Calculated properties

Experiment gives ZrSi2 (Cmcm) a = 3.697, b = 14.74, c = 3.666 Å (powder, Debye-Scherrer X-ray diffraction, on the paper's own axes). Experiment gives ZrSi2 (orthorhombic, Cmcm) at ambient pressure a density of 4.87 g/cm³. r2SCAN predicts that ZrSi2 (Cmcm, No. 63) (under an applied pressure of 10 GPa) has a lattice parameter a of 3.620 angstrom, a cell length b of 14.38 angstrom, a lattice constant c of 3.606 angstrom, a ρ_calc of 5.216 g/cm^3, an average nearest-neighbor distance of 2.527 angstrom and a minimum distance from Zr to its nearest neighbors of 2.660 angstrom. PBEsol gives Co5Al4Ge (P4/mmm, No. 123) (without spin polarization) a lattice parameter a of 2.849 angstrom, a lattice constant c of 13.97 angstrom, a ρ_calc of 6.957 g/cm^3 and an average nearest-neighbor distance of 2.436 angstrom. r2SCAN gives Lu2ScCuO6 (P-1, No. 2) a lattice parameter a of 3.363 angstrom, a cell length b of 5.259 angstrom, a lattice constant c of 6.831 angstrom, a ρ_calc of 7.784 g/cm^3 and an average nearest-neighbor distance of 2.001 angstrom. In the lab, SmCoSi (P4/nmm) shows a = 4.01, c = 6.776 Å. PBEsol gives SmCoSi (P4/nmm, No. 129) a lattice parameter a of 3.875 angstrom, a lattice constant c of 7.069 angstrom, a ρ_calc of 7.427 g/cm^3, an average nearest-neighbor distance of 2.510 angstrom, a minimum distance from Si to its nearest neighbors of 2.273 angstrom and a first-shell Si bond distance (max.) of 2.273 angstrom. As measured, CS2 (phase not stated) at ambient pressure has a density of 1.5539 g/cm³ (157.5 K). HSE06+D3 gives CS2 (R-3c, No. 167) (under an applied pressure of 1 GPa) a lattice parameter a of 11.83 angstrom, a lattice constant c of 15.07 angstrom, a ρ_calc of 1.661 g/cm^3, an average nearest-neighbor distance of 1.540 angstrom and a S-site bond distance averaged over the first neighbor shell of 1.540 angstrom. r2SCAN gives YCoNi3Sn6 (Cm, No. 8) (under biaxial strain of -3% in the (001) plane) a lattice parameter a of 9.072 angstrom, a cell length b of 9.189 angstrom, a lattice constant c of 6.772 angstrom, a ρ_calc of 8.235 g/cm^3, an average nearest-neighbor distance of 2.534 angstrom and a minimum distance from Y to its nearest neighbors of 3.137 angstrom. Experimentally, Hf3Rh5 (Pbam) has a = 5.58, b = 10.73, c = 4.25 Å (diffraction, on the paper's own axes). r2SCAN predicts that Hf3Rh5 (Pbam, No. 55) has a lattice parameter a of 5.581 angstrom, a cell length b of 10.83 angstrom, a lattice constant c of 4.267 angstrom, a ρ_calc of 13.52 g/cm^3 and an average nearest-neighbor distance of 2.676 angstrom. PBEsol predicts that Fe2Co2Al3Si (P4/mmm, No. 123) (uniaxial strain ε = +1% along [001]) has a lattice parameter a of 2.804 angstrom, a lattice constant c of 11.34 angstrom, a ρ_calc of 6.302 g/cm^3, an average nearest-neighbor distance of 2.402 angstrom, a minimum distance from Fe to its nearest neighbors of 2.417 angstrom and a first-shell Fe bond distance (max.) of 2.459 angstrom. r2SCAN predicts that Pt5LiAg2 (I4/mmm) (+1.5% biaxial strain in the (001) plane) has a lattice parameter a of 3.970 angstrom, a lattice constant c of 15.64 angstrom, a ρ_calc of 16.14 g/cm^3, an average nearest-neighbor distance of 2.719 angstrom, a minimum distance from Ag to its nearest neighbors of 2.807 angstrom and a first-shell Ag bond distance (max.) of 2.894 angstrom. r2SCAN predicts that AgCu5P (P4/mmm, No. 123) has a lattice parameter a of 3.861 angstrom, a lattice constant c of 6.211 angstrom, a ρ_calc of 8.190 g/cm^3 and an average nearest-neighbor distance of 2.416 angstrom. In experiments on NbPt3 (Pmmn), a = 4.564, b = 5.534 Å (cell quoted from ICSD 645212, on the paper's own axes). r2SCAN gives NbPt3 (Pmmn, No. 59) (under biaxial strain of +1% in the (100) plane) a lattice parameter a of 4.551 angstrom, a cell length b of 5.628 angstrom, a lattice constant c of 4.948 angstrom, a ρ_calc of 17.77 g/cm^3, an average nearest-neighbor distance of 2.784 angstrom and a minimum distance from Pt to its nearest neighbors of 2.764 angstrom. HSE06 predicts that Na2ZnBr4 (Cmmm) (+2% biaxial strain in the (001) plane) has a lattice parameter a of 8.793 angstrom, a cell length b of 11.96 angstrom, a lattice constant c of 3.931 angstrom, a ρ_calc of 3.463 g/cm^3, an average nearest-neighbor distance of 2.748 angstrom and a minimum distance from Br to its nearest neighbors of 2.651 angstrom. PBEsol predicts that NaAlAg2Cl6 (R3) (at 6 GPa) has a lattice parameter a of 6.450 angstrom, a lattice constant c of 15.93 angstrom, a ρ_calc of 4.152 g/cm^3, an average nearest-neighbor distance of 2.345 angstrom and a ⟨d_NN⟩ (Al site, 6-fold coordination) of 2.281 angstrom. As measured, TiRh (P4/mmm) has a = 2.95, c = 3.36 Å (tetragonally distorted CsCl type). As measured, TiRh (phase not stated) has a density of 8.31 g/cm³. r2SCAN predicts that TiRh (P4/mmm, No. 123) has a lattice parameter a of 2.950 angstrom, a lattice constant c of 3.393 angstrom, a ρ_calc of 8.480 g/cm^3, an average nearest-neighbor distance of 2.689 angstrom, a minimum distance from Rh to its nearest neighbors of 2.689 angstrom and a first-shell Rh bond distance (max.) of 2.950 angstrom. HSE06 predicts that Cs2YScS4 (P-3m1, No. 164) has a lattice parameter a of 3.984 angstrom, a lattice constant c of 15.94 angstrom, a ρ_calc of 4.002 g/cm^3 and an average nearest-neighbor distance of 2.888 angstrom. r2SCAN predicts that Sc6RuSe2 (P-62m, No. 189) (under an applied pressure of 12 GPa) has a lattice parameter a of 7.198 angstrom, a lattice constant c of 3.595 angstrom, a ρ_calc of 5.444 g/cm^3, an average nearest-neighbor distance of 2.689 angstrom, a minimum distance from Ru to its nearest neighbors of 2.555 angstrom and a first-shell Ru bond distance (max.) of 2.555 angstrom. r2SCAN gives InMnVF6 (P312, No. 149) a lattice parameter a of 5.502 angstrom, a lattice constant c of 5.661 angstrom, a ρ_calc of 3.745 g/cm^3, an average nearest-neighbor distance of 2.059 angstrom, a minimum distance from V to its nearest neighbors of 1.958 angstrom and a first-shell V bond distance (max.) of 1.958 angstrom. Experiment gives MoNi3 (Pmmn) a = 5.06 Å (oP8, on the paper's own axes). r2SCAN gives D0a MoNi3 a lattice parameter a of 4.198 angstrom, a cell length b of 4.977 angstrom, a lattice constant c of 4.419 angstrom, a ρ_calc of 9.785 g/cm^3, an average nearest-neighbor distance of 2.482 angstrom and a minimum distance from Mo to its nearest neighbors of 2.489 angstrom. r2SCAN predicts that Al7P2AsSb4 (R3m) has a lattice parameter a of 4.175 angstrom, a lattice constant c of 71.86 angstrom, a ρ_calc of 3.732 g/cm^3 and an average nearest-neighbor distance of 2.507 angstrom. r²SCAN+D3(BJ) predicts that SiSe (Imma, No. 74) has a lattice parameter a of 3.497 angstrom, a cell length b of 3.956 angstrom, a lattice constant c of 15.13 angstrom, a ρ_calc of 3.397 g/cm^3 and an average nearest-neighbor distance of 2.295 angstrom. r2SCAN predicts that AgAl2S4 (P-42m) (+0.5% biaxial strain in the (001) plane) has a lattice parameter a of 5.081 angstrom, a lattice constant c of 6.002 angstrom, a ρ_calc of 3.109 g/cm^3, an average nearest-neighbor distance of 2.300 angstrom, a minimum distance from Ag to its nearest neighbors of 2.508 angstrom and a first-shell Ag bond distance (max.) of 2.508 angstrom. r2SCAN gives SnGeCSi5 (P222, No. 16) (uniaxial strain ε = +1.5% along [001]) a lattice parameter a of 5.245 angstrom, a cell length b of 5.333 angstrom, a lattice constant c of 5.464 angstrom, a ρ_calc of 3.736 g/cm^3, an average nearest-neighbor distance of 2.180 angstrom and a minimum distance from Si to its nearest neighbors of 2.031 angstrom. r2SCAN gives CoGaGe (Pnma, No. 62) (under biaxial strain of -0.75% in the (001) plane) a lattice parameter a of 7.711 angstrom, a cell length b of 3.949 angstrom, a lattice constant c of 5.615 angstrom, a ρ_calc of 7.820 g/cm^3, an average nearest-neighbor distance of 2.373 angstrom and a minimum distance from Co to its nearest neighbors of 2.360 angstrom. r2SCAN predicts that Ni2PdCuSn4 (P-3m1, No. 164) has a lattice parameter a of 4.013 angstrom, a lattice constant c of 10.38 angstrom, a ρ_calc of 8.737 g/cm^3 and an average nearest-neighbor distance of 2.582 angstrom.